First-principles data

Q: What does r²SCAN give for rhombohedral P1 Pa2 Sb1 (space group R-3m, #166)?
A: The volume is 25 Å³ per atom.

Task: estimate the HSE06+D3 result for rhombohedral Mg1 P2 Sn2 (space group R-3m, #166).
Answer: E_form -0.3 eV per atom

Q: What does r²SCAN give for cubic Au1 Ba2 O6 Y1 (space group Fm-3m, #225)?
A: The mh* along the heaviest direction is 4.69 m₀, the energy separation between the highest and second-highest valence bands at the VBM k-point is 0.00 eV, the minimum CB to CB+1 separation ΔE_min around the CBM is 0.00 eV and the smallest separation ΔE_min to the next band for near-edge hole states is 0.00 eV.

Task: estimate the r²SCAN result for orthorhombic Al1 Si1 Y1 Zn1 (space group Pmm2, #25).
Answer: volume 19 Å³ per atom

Task: estimate the r²SCAN result for orthorhombic B2 Gd2 N4 Sr1 (space group Immm, #71).
Answer: shear modulus μ 85.1 GPa and elastic modulus 212 GPa

Task: estimate the r2SCAN+rVV10 result for monoclinic bismuth diselenide (space group C2/m, #12).
Answer: E_form -0.3 eV per atom

Q: What does r²SCAN give for cubic Bi1 Tl1 (space group Fm-3m, #225)?
A: The net magnetization is 0.0 μ_B/atom.

Q: What does r²SCAN give for monoclinic Ba1 O2 Pb1 (space group C2/c, #15)?
A: The E_form is -2.0 eV per atom.

Q: What does r2SCAN+rVV10 give for rhombohedral Pd4 Th3 (space group R-3, #148)?
A: The E_form is -0.8 eV per atom.

Q: What does r²SCAN give for tetragonal Cu1 La6 Zn1 (space group P4/mmm, #123)?
A: The mass per unit volume is 6.29 g/cm3, the energy above the convex hull of competing phases is 3 meV per atom, the energy of cohesion is 3.75 eV per atom and the total DOS at the Fermi energy is 0.92 per eV per atom.

Task: estimate the time-dependent r2SCAN result for tetragonal Li2 Mg1 S4 Si1 (space group I-4, #82).
Answer: TDDFT principal electron energy-loss peak position 18.0 eV

Experiment gives B2 C2 La1 (P4/mbm) a volume of 11.55 Å³/atom (diffraction).
Q: What does PBEsol, at 300 K with vibrations give for tetragonal B2 C2 La1 (space group P4/mbm, #127)?
A: The finite-temperature volume V at 300 K (DFT-PBEsol, vibrations included) is 11.45 Å³ per atom.

Q: What does r2SCAN+rVV10 give for rhombohedral lanthanum fluoride (space group R-3c, #167) (remark: without LO-TO splitting)?
A: The highest optical phonon frequency at Γ is 440 cm⁻¹.

Q: What does derived from a calculation of effective masses (r2SCAN on HSE06+D3's structure, without spin-orbit coupling) give for orthorhombic Al1 Sc1 Se3 (space group Ama2, #40)?
A: The r²SCAN mean in-plane hole mass is 0.39 m₀.

Task: estimate the linear response in PBEsol result for ZrTi2O (space group Cmmm).
Answer: λe-ph 0.34

Task: estimate the Boltzmann equation in PET-MAD, on a structure that the potential relaxed and DFT didn't result for Ga2GeAs2 (space group Cm) (temperature: 300, grain: 50).
Answer: direction-averaged lattice thermal conductivity at 300 K from the phonon BTE with a machine-learning interatomic potential 28.61 W/mK, lattice thermal conductivity along the most conductive direction at 300 K from the Boltzmann transport equation with a machine-learned potential 30.96 W/mK, phonon thermal conductivity κph in the direction where it is lowest, from the Boltzmann equation with an ML potential at 300 K 26.31 W/mK, lattice thermal conductivity anisotropy ratio κ_max/κ_min at 300 K (BTE, machine-learned potential) 1.18, average lattice thermal conductivity without isotope scattering at 300 K from the Boltzmann transport equation with a machine-learned interatomic potential 29.43 W/mK and MLIP-BTE average phonon linewidth normalized by frequency at 300 K 0.6 %

Q: What does HSE give for orthorhombic Na2 Se4 Ta1 Tl1 (space group Fmm2, #42)?
A: The computed direct gap Eg^dir is 2.60 eV.

Q: What does HSE give for monoclinic Cr1 Ho2 O6 (space group P21/m, #11) (remark: 4f levels left out)?
A: The computed Eg is 3.2 eV.

Q: What does r²SCAN give for TlAuTe (space group P213)?
A: The E_form is -0.2 eV per atom.

Q: What does HSE give for orthorhombic Cu1 Li3 S2 (space group Ibam, #72)?
A: The volume is 16 Å³ per atom.

Q: What does r2SCAN, from the Fermi surface give for tetragonal Be12 Mo1 (space group I4/mmm, #139)?
A: The direction-averaged plasma frequency is 4.03 eV.

Q: What does optB86b-vdW give for HfTeI (space group P-1)?
A: The volume is 31 Å³ per atom.

Measurements on BaTi2O5 (C2) find a band gap of 3.4 eV (single crystal, optical absorption edge).
Task: estimate the HSE result for BaTi2O5 (space group C2).
Answer: computed Eg 3.7 eV

Task: estimate the HSE result for TbCuTe2 (space group P3m1) (remark: 4f levels left out).
Answer: computed direct gap Eg^dir 2.07 eV